Computed values

## TeSe2 [C2]
rVV10 results
theoretical bandgap energy: 0.38 eV

## ScAl4As5 [I-4]
HSE results
theoretical bandgap energy: 2.31 eV

## rock-salt lead(II) selenide [Fm-3m], uniaxial [111] strain of -2.4%
r²SCAN results
theoretical bandgap energy: 0.43 eV
measured: unstrained PbSe (cubic, Fm-3m): band gap 0.27 eV (300 K)

## InGa5B2P8 [R3m]
HSE results
theoretical bandgap energy: 0.78 eV

## AlRh6Si4 [P-6m2]
HSE results
theoretical bandgap energy: 0.00 eV

## Ga2Al2PSb3 [Cm]
DFT-LDA results
theoretical bandgap energy: 0.46 eV

## CaLu2SnO6 [R3]
HSE results
theoretical bandgap energy: 5.11 eV

## Cs2Hg3Ti2S8 [P-1]
HSE results
theoretical bandgap energy: 2.82 eV

## AlGa3Se6 [P1]
PBEsol+D3(BJ) results
theoretical bandgap energy: 1.05 eV

## BaSrGa4O8 [P-31m]
HSE results
theoretical bandgap energy: 4.60 eV

## Co2AgAl3 [P4/mmm]
HSE12 results
theoretical bandgap energy: 0.00 eV

## zinc-blende calcium selenide
GW (G₀W₀@r²SCAN) results
theoretical bandgap energy: 4.72 eV
measured: CaSe (phase not stated): band gap 3.85 eV (2 K, indirect, X-Γ)

## Ga2SiS [I-42d]
HSE results
theoretical bandgap energy: 2.11 eV

## 2H-MoTe2 [P63/mmc]
HSE results
theoretical bandgap energy: 1.20 eV
measured: band gap 0.88 eV (2H, 300 K, infrared measurement at ambient conditions)

## CaHfO3 [Imma]
WC results
theoretical bandgap energy: 3.98 eV

## Ca2SrWO6 [C2/m]
r²SCAN+D3(BJ) results
theoretical bandgap energy: 3.35 eV

## InAl2P3 [I-4m2], (001) plane strained biaxially by -1%
GGA-PBEsol results
theoretical bandgap energy: 1.36 eV

## CsBaF3 [R3c]
HSE results
theoretical bandgap energy: 7.60 eV

## Al4GaN4As [Imm2]
r²SCAN-L results
theoretical bandgap energy: 0.00 eV

## NaLi2TlI4 [Cmmm]
r²SCAN results
theoretical bandgap energy: 3.47 eV

## Rb2NaCe3S6 [C2/m]
r²SCAN results
theoretical bandgap energy: 0.91 eV

## V7Cr [I4/mmm]
HISS results
theoretical bandgap energy: 0.00 eV

## Hg2GeSiAs4 [I-4], uniaxial [001] strain of -2%
SOGGA results
theoretical bandgap energy: 0.00 eV

## TiAl3 [Pm-3m], at 12 GPa
r²SCAN+SOC results
theoretical bandgap energy: 0.00 eV
measured: TiAl3 (phase not stated) at ambient pressure: band gap 0 eV (metallic, no gap)